* MgHg3O4 [Cmmm]: r2SCAN volume 13.4 Å³/atom
* rhombohedral Pd3Mg2As [R-3m]: rev-vdW-DF2 volume 16.8 Å³/atom
* monoclinic ordered In1.5Ga0.5NAs [Cm], -1% biaxial strain in the (010) plane: PET-MAD-S 1.6+D3(BJ) (machine-learned potential) volume 19.4 Å³/atom
* monoclinic SnBaS2 [Pm]: optB88-vdW volume 29.3 Å³/atom [measured: SnBaS2 (P21/c): volume = 28.57 Å³/atom (diffraction)]
* rhombohedral AuPt2Ba3As3 [R32]: PBEsol volume 25.7 Å³/atom
* Sb4Se4TeS [P2/m], -0.5% biaxial strain in the (001) plane: LDA volume 25.8 Å³/atom
* tetragonal Nb4N5 [I4/m], -0.8% biaxial strain in the (001) plane: HSEsol volume 10.7 Å³/atom [measured: unstrained Nb4N5 (I4/m): volume = 11.28 Å³/atom (diffraction)]
* Cu3In2RhO6 [C2/m]: LDA volume 12.5 Å³/atom
* PtNi5 [P-6m2]: LDA volume 11.2 Å³/atom
* PbLaO2F [P21/m]: r2SCANh volume 19.8 Å³/atom
* tetragonal PtNb2 [I4/mcm], -1.6% biaxial strain in the (001) plane: r2SCAN volume 17.3 Å³/atom
* rhombohedral MoCoF6 [R-3]: HSE06 (remark: not the ground state) volume 14.7 Å³/atom
* trigonal ordered Cd0.25Hg0.25Zn0.5Se [P3m1], at 2 GPa: PET-OMat-S (machine-learned potential) volume 25.9 Å³/atom
* tetragonal Ba2RbSbO [P4/mmm]: PBEsol volume 31.0 Å³/atom
* Ga4N2PAs [I-42m]: r2SCAN volume 15.9 Å³/atom
* Pd (palladium), -1.6% biaxial strain in the (110) plane: GFN1-xTB (tight binding) volume 15.7 Å³/atom [measured: unstrained Pd (Fm-3m): volume = 14.75 Å³/atom (diffraction)]
* trigonal Ga2Ni3Mn [P-3m1], +1.5% biaxial strain in the (0001) plane: r2SCAN+rVV10 volume 12.1 Å³/atom
* trigonal AgAlSe2 (silver aluminum selenide) [P3m1]: PBEsol volume 20.9 Å³/atom [measured: AgAlSe2 (I-42d): volume = 23.83 Å³/atom (diffraction)]
* ScGaAl2N4 [P3m1], -0.5% uniaxial strain along [0001]: PBEsol volume 11.6 Å³/atom
* cubic ZnPd3 [Pm-3m]: PBEsol volume 14.2 Å³/atom
* tetragonal Al2TiInSb4 [I-4]: PBEsol volume 30.9 Å³/atom
* Li2NaInCl6 [R3], -1.6% biaxial strain in the (10-10) plane: HSE06 volume 22.0 Å³/atom
* monoclinic HgLi2SiSe3Te [Cm]: PET-OMat-S (machine-learned potential) volume 26.2 Å³/atom
* monoclinic ordered CsK0.5Rb0.5PtC2 [Cm], -3% biaxial strain in the (010) plane: PBEsol volume 25.6 Å³/atom
* tetragonal CdIn2S4 (cadmium indium sulfide) [I-4]: PBEsol volume 25.2 Å³/atom [measured: CdIn2S4 (Fd-3m): volume = 22.48 Å³/atom (diffraction)]
* NiAs-type BaO [P63/mmc]: r2SCAN volume 20.5 Å³/atom
* SrPt2Zn3 [P6/mmm]: PBEsol volume 17.9 Å³/atom
* tetragonal Zn4CsP3 [P4/mmm], +2.4% uniaxial strain along [001]: r2SCAN volume 21.8 Å³/atom [measured: unstrained Zn4CsP3 (P4/mmm): volume = 21.56 Å³/atom (200 K, diffraction)]
* orthorhombic RhTiSi [Pnma]: r2SCAN volume 14.3 Å³/atom
* Hf2RhAu3 [P4mm]: PBEsol volume 17.4 Å³/atom
* trigonal ordered Hf0.5Zr0.5Se1.5Te0.5 [P3m1]: rVV10 volume 27.3 Å³/atom
* tetragonal Al3Cu3NbTa [P4mm]: r2SCAN volume 14.6 Å³/atom